r²SCAN0 predicts that LaNi12B6 (space group Cmc21) has a volume of 10.0 Å³ per atom. When LaNi12B6 (Cmc21) is measured, the volume is 10.37 Å³/atom (diffraction).

HSE06 predicts that wulfenite (lead molybdate) (space group I41/a) has an elastic constant C33 of 92.7 GPa, an elastic constant C44 of 24.6 GPa and an elastic constant C66 of 33.6 GPa. Experiment gives it a C33 of 95.2 GPa (single crystal, 293 K), a C44 of 26.4 GPa (experiment of Gabrielyan 1975) and a C66 of 33.7 GPa (wulfenite, 298 K).

PET-OMat (a learned potential that was trained on PBE), at its own relaxed structure and not DFT's gives rhodium silicide (space group P21/c) a volume of 13.5 Å³ per atom. When it is measured, the volume is 13.04 Å³/atom (diffraction).

HSE06 gives SmBiW2O9 (space group Pnma) (remark: 4f levels left out) a theoretical least direct gap of 4.49 eV.

PBE0 gives RbSb (space group P212121) (on the r2SCAN+rVV10 structure) a theoretical least direct gap of 1.76 eV. Measurements on it find a band gap of 0.88 eV.

r2SCAN gives TiRh (space group P4/mmm) a spin moment of Ti of 0.28 μB.

MACE-MPA-0 (a learned potential that was trained on PBE), at its own relaxed structure and not DFT's gives alpha-P4S3 (space group Pnma) a formation energy of -0.16 eV per atom. Experiment gives it a formation enthalpy of -37 kcal/mol (298 K).

PBEsol gives huntite-type gadolinium iron borate an elastic constant C33 of 197 GPa, an elastic constant C44 of 40.7 GPa and an elastic constant C66 of 59.7 GPa.

revPBE+D3 gives CeIr2 (space group Fd-3m) a lattice constant a of 7.518 Å. Experiment gives it a = 7.581 Å (single crystal, single-crystal X-ray diffraction).

optB86b-vdW gives α-cobalt(II) iodide a lattice constant a of 3.865 Å and a lattice constant c of 6.272 Å. Experimentally, it has a = 3.96, c = 6.65 Å (CdI2 type).

r2SCAN gives melilite-type strontium magnesium disilicate a formation energy of -3.25 eV per atom. As measured, it has a formation enthalpy of -921.74 kcal/mol (298 K).

r²SCANh predicts that Ta4AlC3 (space group P63/mmc) has a volume of 12.6 Å³ per atom. Measurements on it find a volume of 12.64 Å³/atom (293 K, diffraction).

HSEsol gives half-Heusler HfPdSn (space group F-43m) a theoretical band gap of 0.60 eV.

optB88-vdW predicts that silver tungstate (space group Pnn2) has a volume of 13.7 Å³ per atom.

r²SCAN+U gives rock-salt cobalt(II) oxide a theoretical least direct gap of 3.13 eV.

LDA predicts that chromium (space group Im-3m) has a spin moment of Cr of 0.00 μB. In experiments on it, the ordered moment is 0.59 μB (bcc, for Cr, antiferromagnetic, bulk).

G0W0 and the Bethe-Salpeter equation, for the lowest exciton, which may be dark or indirect predicts that Rb2In2(Te4O10)(TeO3)2 (space group P-1) (on the r2SCAN structure) has a theoretical optical gap of 4.25 eV.

HLE17 predicts that monoclinic tungsten trioxide (space group P21/c) (on the r2SCAN structure) has a theoretical least direct gap of 1.81 eV. Measurements on it find a smallest direct gap of 3.5 eV (direct optical gap, photoelectrochemical).

PBE+D3 gives Gd211 (space group Pnma) an electronic permittivity of 6.84.

r²SCAN+rVV10 predicts that marcasite chromium diantimonide has a volume of 23.1 Å³ per atom. In the lab, it shows a volume of 22.59 Å³/atom (diffraction).

r²SCAN, Reuss's bound at 300 K predicts that antifluorite lithium oxide has a bulk modulus of 78 GPa. Measurements on it find a bulk modulus of 82 GPa (300 K, from elastic constants by inelastic neutron scattering).

rev-vdW-DF2 predicts that dicopper antimonide (space group P4/nmm) has a volume of 16.4 Å³ per atom. Experimentally, Cu2Sb (P4/nmm) has a volume of 16.28 Å³/atom (diffraction).

HSEsol gives orthorhombic palladium diselenide (remark: the highest polar mode's) a TO phonon at Γ of 274 cm⁻¹.

G₀W₀@PBE gives ErBiW2O9 (space group Pnma) (on the r2SCAN structure) (remark: 4f levels left out) a theoretical band gap of 4.53 eV.